Calculated properties

Formula  Space group  System  Method  Remark  Result  experiment
Tl4OTe  P21/m  -  HSE06  -  calculated least direct gap 0.44 eV  -
BST50  P4/mmm  -  HSE06  -  calculated least direct gap 3.50 eV  BaSrTi2O6 (alloy, Pm-3m): smallest direct gap 3.96 eV (film, optical transmittance)
TaTlBr3Cl3  R3m  -  HSE06  -  calculated least direct gap 2.83 eV  -
AgK2As  Cmcm  -  HSE06  -  calculated least direct gap 1.97 eV; calculated band gap with spin-orbit coupling 1.81 eV  -
InGeSe  R-3m  -  HSE06  -  calculated least direct gap 0.75 eV; calculated band gap with spin-orbit coupling 0.72 eV  -
SmIO5  C2/c  -  HSE06  4f levels left out  calculated least direct gap 3.37 eV; calculated band gap with spin-orbit coupling 3.18 eV  -
Ga7RuB8F32  P1  -  HSE06  -  calculated least direct gap 3.07 eV  -
Sn3GeO5  P21  -  HSE06  -  calculated least direct gap 2.67 eV; calculated band gap with spin-orbit coupling 2.36 eV; density 5.57 g/cm³; energy above competing phases 85 meV/atom  -
CuTeSeCl  P21/c  -  r2SCAN+rVV10  -  calculated least direct gap 1.02 eV  -
BiLa3O6  C2/c  -  HSE06  -  calculated least direct gap 3.71 eV; calculated band gap with spin-orbit coupling 3.65 eV; density 6.27 g/cm³; energy above competing phases 25 meV/atom  -
GdSbO4  C2/c  -  HSE06  -  calculated least direct gap 4.13 eV  -
ZnLiCl3  Cmc21  -  HSE06+D3  -  calculated least direct gap 5.87 eV; density 2.82 g/cm³; energy above competing phases 13 meV/atom  -
wurtzite MgTe  P63mc  -  HSE06  -  calculated least direct gap 3.31 eV; calculated band gap with spin-orbit coupling 3.03 eV  band gap 3.49 eV (β, wurtzite, direct)
Bi4O7  P-1  -  HSE06  -  calculated least direct gap 2.32 eV; calculated band gap with spin-orbit coupling 2.14 eV  band gap 1.89 eV (optical gap quoted from earlier work)
MgZn2As2O8  P21/c  -  HSE06  -  calculated least direct gap 5.05 eV; density 4.13 g/cm³; energy above competing phases -5 meV/atom  -
GeAs2Te4  R-3m  without spin polarization  r2SCAN+D4  -  calculated least direct gap 0.35 eV  -
Ti3CaO7  Pnma  -  r2SCAN+U  -  calculated least direct gap 3.56 eV  -
Mo6HgSe8  R-3  -  HSE06  -  calculated least direct gap 0.23 eV  -
HgS2  Pbca  -  HSE06  -  calculated least direct gap 2.01 eV; calculated band gap with spin-orbit coupling 1.72 eV; density 5.68 g/cm³; energy above competing phases 103 meV/atom  -
In2SbP  P-4m2  -  HSE06  -  calculated least direct gap 0.33 eV; calculated band gap with spin-orbit coupling 0.14 eV  -
Dy2TeS2  Immm  -  HSE06  4f levels left out  calculated least direct gap 2.92 eV  -
nickel orthoborate  Pnnm  -  r2SCAN+U  -  calculated least direct gap 3.76 eV  -
bromine nitrate  P212121  -  HSE06  -  calculated least direct gap 3.75 eV; calculated band gap with spin-orbit coupling 3.65 eV  -
3R-RhCuO2  -  -  HSE06  -  calculated least direct gap 3.01 eV  -